{"compound": "1T-TaSe₂", "method": "r2SCAN+D3(BJ)", "elastic constant C33 [GPa]": 47.86, "elastic constant C44 [GPa]": 14.91, "Poisson's ratio (Hill average)": 0.215}
{"compound": "CuO", "space_group": "P42/mmc", "method": "PBEsol", "elastic constant C33 [GPa]": 371.8, "elastic constant C44 [GPa]": 10.49, "Poisson's ratio (Hill average)": 0.430, "longitudinal speed of sound in a polycrystal [km/s]": 5.634, "transverse speed of sound in a polycrystal [km/s]": 1.976, "elastic Debye temperature [K]": 303.8, "measured": "CuO (C2/c): Poisson's ratio 0.31 (polycrystal, measured elastic data extrapolated to full density), Debye temperature 390 K (calorimetric, low-temperature heat capacity)"}